DFT results

| crystal | symmetry | system | functional | result | experiment |
|---|---|---|---|---|---|
| F | Cmce | - | r2SCAN meta-GGA | calculated bandgap 3.89 eV | - |
| NiPtSi₂ | Pmc2₁ | - | r2SCAN meta-GGA | bulk modulus K 186 GPa | - |
| hexagonal La₂O₂S | - | +4.5% biaxial strain in the (0001) plane | DFT (PBEsol) | volume 20.2 Å³/atom | unstrained La2O2S (P-3m1): volume = 19.70 Å³/atom (diffraction) |
| Cs2NaFeF6 | Fm-3m | - | r2SCAN meta-GGA | Hill shear modulus 21.46 GPa; Hill Young's modulus EH 55.12 GPa; elastic stiffness constant C11 63.09 GPa; elastic stiffness constant C12 32.31 GPa; elastic stiffness constant C44 26.81 GPa; largest on-site spin moment 4.176 μ_B | - |
| AuPd₄In | Cmmm | - | DFT (PBEsol) | bulk modulus K 178 GPa | - |
| CrAu6In | P4/mmm | spins alternating (100) planes | DFT (PBEsol) | calculated bandgap 0.00 eV | - |
| CdHgMn₂S₄ | I-42m | - | r2SCAN meta-GGA | volume 23.9 Å³/atom | - |
| FeN | I4/mmm | - | r2SCAN+SOC | DOS near EF (about ±0.4 eV) 0.825 states/eV per atom; largest on-site spin moment 2.791 μ_B; largest single-atom μ_orb (magnitude) 0.041 μ_B | - |